gamma-TiAl (110) (space group P4/mmm) (12.0 Å film) was studied in EAM (force field), where its surface energy σ equals 1.18 J/m².

A Si dopant on a N site (Si_{N}) in hexagonal AcN (space group P63mc) (5.56% Si) was studied in r2SCAN meta-GGA (remark: doubtful: a missing or small moment may come from starting with too little spin, or none), where its density of states N(E) averaged over approximately E_F ± 0.4 eV equals 0.310 states/eV per atom.

As measured, TiH2 (I4/mmm) has a volume of 7.25 Å³/atom (diffraction). Within PET-MAD-S 1.6 (machine-learned potential), ε-TiH2 (remark: doubtful: it relaxed to a cell whose proportions differ from the given one's by over 8%) is found to have a volume of 7.2 Å³/atom.

Within GGA-PBE, CaF2-type NiSi2 is found to have a density of states N(E) averaged over approximately E_F ± 0.4 eV of 0.297 states/eV per atom.

A sheet of Hf2Zr2Se5S3 was studied in TPSS, where its calculated E_g equals 0.74 eV.

CoNi3Ge2Si2 (space group Pm) was studied in GGA-PBE (remark: doubtful: it includes the strain energy of another functional's geometry), where its formation energy from the elements equals -0.38 eV/atom.

Measurements on Fe (Im-3m) find a volume of 11.70 Å³/atom (8 K, diffraction). Within GGA-PBE, cubic Fe (space group Fm-3m) (remark: doubtful) is found to have a volume of 10.3 Å³/atom.

Tl4Al4P4Sb3As (space group P3m1) was studied in PET-MAD-S 1.6 (machine-learned potential), where its volume equals 27.3 Å³/atom.

monoclinic ZrSnSi2SO7 (space group Cm) was studied in GGA-PBE, where its m_e* equals 0.54 m0.

As measured, KBiF6 (P-4c2) has a volume of 17.33 Å³/atom (diffraction). Within GGA-PBE, tetragonal KBiF6 (space group P42/mcm) is found to have a volume of 19.1 Å³/atom.

Cu (111) (12.4 Å film) was studied in GGA-PBEsol, where its density of states N(E) averaged over approximately E_F ± 0.2 eV equals 0.311 states/eV per atom.

A Pd substitutional (Pd_{Pt}) in Pt (1 in 27) was studied in DFT-LDA (remark: doubtful: it includes the strain energy of another functional's geometry), where its ΔE_sub equals -0.09 eV.

Within PET-MAD-S 1.6+D3(BJ) (machine-learned potential), orthorhombic BaSrBi (space group Imm2) is found to have a VRH shear modulus G of 18.51 GPa, an E_VRH of 44.72 GPa, a Poisson's ratio from the Hill-averaged bulk and shear moduli of 0.208, a longitudinal sound velocity v_l (polycrystalline) of 2.926 km s⁻¹, a speed of sound (shear waves, polycrystal) of 1.777 km s⁻¹ and a Θ_D (elastic) of 169.6 K.

Within MACE-MPA-0 (machine-learned potential), a neutral Ni-on-Fe antisite (Ni_{Fe}) in tetragonal FePdNi2 (space group P4/mmm) (32-atom cell, from the pure elements) is found to have a ΔE_f of 0.33 eV.

Within GGA-PBEsol, rhombohedral ScGaO3 (space group R32) is found to have a m_e* of 0.44 m0.

Within DFT-LDA, orthorhombic Ti4NbN5 (001) (space group Immm) (22.6 Å film) is found to have a density of states N(E) averaged over approximately E_F ± 0.2 eV of 0.418 states/eV per atom.